Computed values

Compound & Symmetry & System & Theory & Remark & Result & measured \\
\hline
monoclinic lead pyrotantalate (Pb₂Ta₂O₇) & C2/m & - & MACE-MPA-0 (machine-learned potential) & doubtful: it relaxed to a cell whose proportions differ from the given one's by over 8% & energy of formation -2.38 eV per atom & - \\
orthorhombic Sr₂C₃ & Pnnm & - & r2SCAN & - & hole mass (harmonic mean over directions) 1.448 m_e & - \\
tetragonal NbCo₃Si₂ & P4/mmm & - & MACE-MPA-0 (machine-learned potential) & - & energy of formation -0.47 eV per atom & - \\
TiSiO4 & Cmmm & - & LDA & - & volume 9.0 Å³ per atom & - \\
ScHf2Fe9 & R-3m & +4.5% biaxial strain in the (0001) plane, other dimensions held & r2SCAN & - & density of states within about 0.4 eV of the Fermi level 0.536 states/eV per atom; spin polarisation near the Fermi level -32.51 %; largest spin moment on one atom 2.612 μB & - \\
orthorhombic CrNi₃As₂ & Ibam & - & PBEsol & - & density of states within about 0.4 eV of the Fermi level 0.909 states/eV per atom; spin polarisation near the Fermi level -1.16 %; largest spin moment on one atom 0.229 μB & - \\
trigonal HgHfN₂ & P3m1 & - & PBEsol & - & hole mass (harmonic mean over directions) 0.216 m_e & - \\
PdS2 & Pnnm & - & r2SCAN & - & volume 17.8 Å³ per atom & PdS2 (Pbca): volume = 18.99 Å³/atom (diffraction) \\
monoclinic Na₅HF₄ & C2/m & (010) biaxial strain, ε = -0.5% & rMS-RPBEl & - & calculated smallest direct gap 6.140 eV & - \\
orthorhombic Cs₂Rh₂NiS₄ & Cmme & - & PET-OMAD-S (machine-learned potential) & - & volume 24.1 Å³ per atom & - \\
tetragonal Cs₃NaS₂ & P4̄m2 & - & PET-OMat-S (machine-learned potential) & - & energy of formation -0.94 eV per atom & - \\
tetragonal Lu₃Rh₂Pt & P4/mmm & - & PBEsol & doubtful & density of states within about 0.2 eV of the Fermi level 0.418 states/eV per atom & - \\
orthorhombic Au₂GaPb₂ & Cmc2₁ & - & PBEsol & - & lowest optical phonon at the zone centre (negative if imaginary) 11.07 cm⁻¹ & - \\
C6H16ClN & P31c & at 0.5 GPa & r2SCAN+D3(BJ) & - & lattice constant a 8.070 Å; lattice constant c 6.828 Å; density 1.187 g/cm³; mean distance to the nearest neighbour 1.125 Å; shortest distance from Cl to its first shell of neighbours 2.011 Å; longest distance from Cl to its first shell of neighbours 2.011 Å & C6H16ClN (P31c) at ambient pressure: a = 8.254, c = 6.996 Å (120 K, diffraction) \\
monoclinic AgH₄C₂N₃Te₂ & P2₁/c & - & rVV10 & - & energy of formation 0.01 eV per atom & - \\
monoclinic TiSi₂O₆ & C2 & - & HSE06 & - & calculated smallest direct gap 6.099 eV & - \\
okayamalite (Ca₂B₂SiO₇) & - & ε = +2% along [100], all other strain components zero & r2SCAN & doubtful & hole mass (harmonic mean over directions) 6.466 m_e & - \\
monoclinic Pb₄Ge₇C₅ & Pm & under 10 GPa pressure & PET-MAD-S 1.6 (machine-learned potential) & - & volume 17.2 Å³ per atom & - \\
cubic Cs₂ScAgCl₆ & Fm3̄m & - & PBEsol & - & energy of formation -1.87 eV per atom & - \\
rhombohedral Bi₂RuAlO₆ & R3̄ & (0001) biaxial strain, ε = +1% & HSEsol & - & calculated band gap 0.00 eV & - \\
orthorhombic Sr₂Cu₂GaGe₃ & Amm2 & - & HSE06 & doubtful: it includes the strain energy of another functional's geometry & energy of formation -0.40 eV per atom & - \\
tetragonal MgAg₂SnSe₄ & I4̄ & - & r2SCAN & - & energy of formation -0.59 eV per atom & - \\
tetragonal Ga₂CS & P4̄m2 & in the unit cell of Al₂CS & r2SCAN & - & hole mass (harmonic mean over directions) 0.345 m_e & - \\
Pd2NiSi4 & C2/m & -1.6% uniaxial strain along [100] & HSE06 & - & calculated band gap 0.00 eV & - \\
orthorhombic TaCo & Pnma & - & PET-OMat-S (machine-learned potential) & - & volume 14.4 Å³ per atom & - \\
trigonal SnPdTe₃Se & P3m1 & (0001) biaxial strain, ε = -0.75% & r2SCAN & - & volume 27.0 Å³ per atom & - \\
AgGaOS & P21/c & - & PBEsol & - & hole mass (harmonic mean over directions) 0.994 m_e; median energy of the optical transitions 5.442 eV & - \\
tetragonal Pb₂Zn₂SeTe₃ & P4̄m2 & under 1.5 GPa pressure & r2SCAN & - & change in volume -3.962 % & - \\
cubic Cs₃RbCl₄ & Im3̄m & - & PBEsol & - & bulk modulus 19 GPa & - \\
tetragonal Ti₆CoPd & I4/mmm & - & r2SCAN & - & elastic constant C33 174.7 GPa; elastic constant C44 77.28 GPa; Poisson's ratio (Hill average) 0.312; longitudinal speed of sound in a polycrystal 6.049 km/s; transverse speed of sound in a polycrystal 3.160 km/s; elastic Debye temperature 421.4 K & - \\
monoclinic Gd₂CuPtAl₈Ge₄ & C2/m & - & PBEsol & - & net moment 0.88 μB per atom & - \\
orthorhombic RuCo₂GeSi₂ & Amm2 & +2% uniaxial strain parallel to [001] & PBEsol & doubtful: the average over energy may be far from the value at the Fermi level itself, and can even change the other way & density of states within about 0.2 eV of the Fermi level 0.600 states/eV per atom & - \\